Compound & Symmetry & Method & Remark & Result & experiment \\
\hline
PrHo3S6 & P21/m & r²SCAN & 4f levels left out & band gap pressure coefficient -36.6 meV/GPa; computed slope of E$_{g}$ versus the natural logarithm of volume 2.87 eV; computed hydrostatic deformation potential of the lowest direct gap (dE/d ln V) 2.87 eV; B 78.3 GPa & - \\
alpha-P$_{2}$Zn & P4$_{3}$2$_{1}$2, no. 96 & r²SCAN & - & band gap pressure coefficient -18.1 meV/GPa; computed slope of E$_{g}$ versus the natural logarithm of volume 1.40 eV; computed hydrostatic deformation potential of the lowest direct gap (dE/d ln V) 1.09 eV; B 77.4 GPa & bulk modulus 63.6 GPa (single crystal, ultrasonic velocities) \\
AuBaLaSTe$_{2}$ & Cmcm, no. 63 & r2SCAN+rVV10 & - & band gap pressure coefficient -23.7 meV/GPa; computed slope of E$_{g}$ versus the natural logarithm of volume 1.12 eV; computed hydrostatic deformation potential of the lowest direct gap (dE/d ln V) 0.56 eV; B 47.3 GPa & - \\
PdAuF$_{5}$ (palladium gold fluoride) & C2/c, no. 15 & r²SCAN & - & band gap pressure coefficient -40.2 meV/GPa; computed slope of E$_{g}$ versus the natural logarithm of volume 1.14 eV; computed hydrostatic deformation potential of the lowest direct gap (dE/d ln V) 0.95 eV; d ln M/d ln V 0.27; B 28.5 GPa & - \\
KYb$_{2}$F$_{7}$ (potassium ytterbium fluoride) & Cmmm, no. 65 & r²SCAN & - & band gap pressure coefficient 2.2 meV/GPa; computed slope of E$_{g}$ versus the natural logarithm of volume -0.14 eV; computed hydrostatic deformation potential of the lowest direct gap (dE/d ln V) -0.13 eV; d ln M/d ln V 0.00; B 62.3 GPa & - \\
C4H6CuN8 & P21/c & r2SCAN+rVV10 & - & band gap pressure coefficient -103 meV/GPa; computed slope of E$_{g}$ versus the natural logarithm of volume 1.39 eV; computed hydrostatic deformation potential of the lowest direct gap (dE/d ln V) 1.79 eV; d ln M/d ln V 0.09; B 13.5 GPa & - \\
NiO$_{3}$Si & C2/c, no. 15 & r2SCAN+U & - & band gap pressure coefficient 21.3 meV/GPa; computed slope of E$_{g}$ versus the natural logarithm of volume -2.62 eV; computed hydrostatic deformation potential of the lowest direct gap (dE/d ln V) -2.33 eV; d ln M/d ln V 0.00; B 123 GPa & - \\
MgNiFe4O8 & No. 160 & r2SCAN+U & - & band gap pressure coefficient -9.0 meV/GPa; computed slope of E$_{g}$ versus the natural logarithm of volume 1.66 eV; computed hydrostatic deformation potential of the lowest direct gap (dE/d ln V) -0.41 eV; d ln M/d ln V 0.08; B 183 GPa & - \\
Al$_{4}$SnTe$_{7}$ (aluminum tin telluride) & Pmn2$_{1}$, no. 31 & r2SCAN+rVV10 & - & band gap pressure coefficient -103 meV/GPa; computed slope of E$_{g}$ versus the natural logarithm of volume 2.20 eV; computed hydrostatic deformation potential of the lowest direct gap (dE/d ln V) 3.31 eV; B 21.4 GPa & - \\
O$_{3}$PY$_{3}$ & C2/m, no. 12 & r²SCAN & - & band gap pressure coefficient 18.5 meV/GPa; computed slope of E$_{g}$ versus the natural logarithm of volume -1.95 eV; computed hydrostatic deformation potential of the lowest direct gap (dE/d ln V) 0.35 eV; B 105 GPa & - \\
CoGaO$_{6}$Te & C2/c, no. 15 & r2SCAN+U & - & band gap pressure coefficient 14.9 meV/GPa; computed slope of E$_{g}$ versus the natural logarithm of volume -2.67 eV; computed hydrostatic deformation potential of the lowest direct gap (dE/d ln V) -2.67 eV; d ln M/d ln V -0.03; B 179 GPa & - \\
AsCaNSr$_{2}$ & P4/mmm, no. 123 & r2SCAN+rVV10 & - & band gap pressure coefficient -15.6 meV/GPa; computed slope of E$_{g}$ versus the natural logarithm of volume 0.90 eV; computed hydrostatic deformation potential of the lowest direct gap (dE/d ln V) 0.90 eV; B 57.9 GPa & - \\
NiCr$_{2}$S$_{4}$ (nickel chromium sulfide) & C2/m, no. 12 & r²SCAN & - & band gap pressure coefficient -31.7 meV/GPa; computed slope of E$_{g}$ versus the natural logarithm of volume 2.53 eV; computed hydrostatic deformation potential of the lowest direct gap (dE/d ln V) 1.46 eV; d ln M/d ln V 0.47; B 79.9 GPa & - \\
Zn(NH3)CO3 & Pna21 & r2SCAN+rVV10 & - & band gap pressure coefficient 64.8 meV/GPa; computed slope of E$_{g}$ versus the natural logarithm of volume -1.47 eV; computed hydrostatic deformation potential of the lowest direct gap (dE/d ln V) -1.47 eV; B 22.7 GPa & - \\
intermetallic Ba$_{6}$Sr$_{8}$Ca & R$\bar{3}$, no. 148 & r²SCAN & - & band gap pressure coefficient 12.0 meV/GPa; computed slope of E$_{g}$ versus the natural logarithm of volume -0.12 eV; computed hydrostatic deformation potential of the lowest direct gap (dE/d ln V) 0.27 eV; d ln M/d ln V 0.11; B 10.0 GPa & - \\
SrSn5Se6 & C2/m & r2SCAN+rVV10 & - & band gap pressure coefficient -62.5 meV/GPa; computed slope of E$_{g}$ versus the natural logarithm of volume 3.33 eV; computed hydrostatic deformation potential of the lowest direct gap (dE/d ln V) 3.33 eV; B 53.3 GPa & - \\